Simulation summary

ZnIn<sub>2</sub>GeO<sub>6</sub> (P-6m2) by r²SCAN -> cell volume per atom 12.0 Å³ per atom
AgCuCl<sub>2</sub> (R-3m) by PBEsol -> cell volume per atom 17.7 Å³ per atom
Si2CGe (R3m) by PET-OMat-S (machine-learned potential) -> cell volume per atom 15.3 Å³ per atom
NbZr<sub>2</sub>O<sub>6</sub> (P-3m1) by PET-OMat-S (machine-learned potential) -> cell volume per atom 11.0 Å³ per atom
TaNb3S8 (P2/m) by PBE+D3(BJ) -> cell volume per atom 19.0 Å³ per atom
MgZnGe<sub>4</sub>O<sub>10</sub> (Amm2) by LDA -> cell volume per atom 10.7 Å³ per atom
lithium tantalate (C2/c) by MACE-MPA-0 (machine-learned potential) -> cell volume per atom 12.5 Å³ per atom [measured: LiTaO3 (R3c): volume 10.56 Å³/atom (diffraction)]
CaAl<sub>2</sub>HfO<sub>6</sub> (R32), at 9 GPa by MACE-MPA-0 (machine-learned potential) -> cell volume per atom 9.6 Å³ per atom
rock-salt magnesium oxide by LDA -> cell volume per atom 9.2 Å³ per atom [measured: volume 9.34 Å³/atom (diffraction)]
ZnCdO<sub>2</sub> (P4/mmm) by r²SCAN -> cell volume per atom 11.6 Å³ per atom
HfZr<sub>2</sub>Fe (P4/mmm) by PET-OMat-S (machine-learned potential) -> cell volume per atom 19.3 Å³ per atom
AlScGa<sub>6</sub>N<sub>8</sub> (C2/m) by PET-OMat-S (machine-learned potential) -> cell volume per atom 9.9 Å³ per atom
Al<sub>5</sub>N<sub>2</sub>P<sub>2</sub>As (Cm) by PBE -> cell volume per atom 16.4 Å³ per atom
wurtzite zinc selenide by PBE -> cell volume per atom 23.5 Å³ per atom [measured: volume 22.39 Å³/atom (diffraction)]
Ga<sub>2</sub>Al<sub>3</sub>PAs<sub>4</sub> (I-4m2) by GFN1-xTB (tight binding) -> cell volume per atom 22.4 Å³ per atom
In5P2AsN2 (Cm) by PBEsol -> cell volume per atom 21.3 Å³ per atom